triclinic Ir$_{17}$La$_{27}$Si (P1)
functional: DFT (r2SCAN)
calculated bandgap energy: 0.0 eV

orthorhombic Be$_{16}$Zn$_{16}$Te$_{31}$S (211) surface (Imm2)
functional: DFT (r2SCAN)
surface energy σ: 0.5 J m⁻²

hexagonal Co$_{13}$Nd$_{3}$B$_{2}$ (P6/mmm)
functional: DFT (r2SCAN)
remark: 4f moments left out; the magnetic order is undecided
largest atom-resolved magnetic moment: 1.93 Bohr magnetons
μ_0M_s: 0.84 T
absolute spin polarisation at the Fermi level: 58 %
energetic preference for ferromagnetism over the lowest-lying alternative ordering: 3 meV per magnetic atom
measured: ordered moment = 1.7 μB (for Nd, 295 K, 1a site, neutron diffraction), saturation moment per atom = 1.156 μB (1.5 K, magnetisation)

rock-salt MgO, Li interstitial (Li$_\text{i}$)
functional: a hydrogen-like model (on r2SCAN's band mass)
remark: a hydrogen-like estimate
donor level below the CBM: 0.05 eV
deepest defect energy level (above the VBM or below the CBM, whichever is closer): 0.05 eV

monoclinic Zn$_{2}$CdSe$_{3}$ (Cc), K replacing Cd (KCd)
functional: r2SCAN+rVV10, against HSE06's band edges
acceptor transition level relative to the valence band maximum: 0.58 eV
deepest defect energy level (above the VBM or below the CBM, whichever is closer): 0.58 eV

monoclinic Ti$_{5}$ZrC$_{6}$ (131) surface (C2/m)
functional: DFT (r2SCAN)
remark: on (131), O next to Zr, H to C
dissociative chemisorption energy of H$_{2}$O with fragments on neighbouring sites at the r²SCAN level: -1.06 eV

Pd8Bi2Sb (C2/m), (100) surface
functional: the study of adsorption in HSE06+D4 (starting from r2SCAN's structures)
ΔE_H* (HSE06+D4): -0.30 eV
ΔE_S* (HSE06+D4): -0.90 eV
hydrogen adsorption energy minus sulfur adsorption energy using HSE06 with the D4 dispersion correction: 0.60 eV

tetragonal GaMg$_{2}$CuSe$_{4}$ (I$\bar{4}$)
functional: derived from HSE06, and from the study of doping limits (r2SCAN, against HSE06's band edges)
energy difference between the n-type and p-type doping limits: 1.10 eV

Hf3CuGa3 (C2/m)
functional: r2SCAN+rVV10
shear modulus G: 79 GPa
E-modulus: 200 GPa

rhombohedral Sn$_{2}$Co$_{3}$ (R$\bar{3}$m)
functional: DFT (r2SCAN)
B$_{0}$: 112 GPa

trigonal Al$_{2}$NbTi$_{3}$ (11$\bar{2}$0) surface (P$\bar{3}$m1)
functional: DFT (r2SCAN)
meta-GGA (r2SCAN) adsorption energy for *H: -1.23 eV

ZrMo2O8 (C2/c)
functional: HSEsol
calculated bandgap energy: 4.5 eV

hexagonal Mg$_{5}$Pr (P6/mmm)
functional: DFT (r2SCAN)
B$_{0}$: 38 GPa

β-ZnC$_{2}$O$_{4}$
functional: r2SCAN+rVV10
volume per atom: 10 Å³/atom

C54 TiGe$_{2}$ (131) surface (Fddd)
functional: DFT-LDA
electron work function: 4.5 eV

rhombohedral GaLaO$_{3}$ (R$\bar{3}$c)
functional: hybrid DFT (HSE06)
calculated smallest valence-to-conduction band separation at the same k-point: 5.60 eV
measured: GaLaO3 (orthorhombic perovskite, Pnma): band gap = 4.4 eV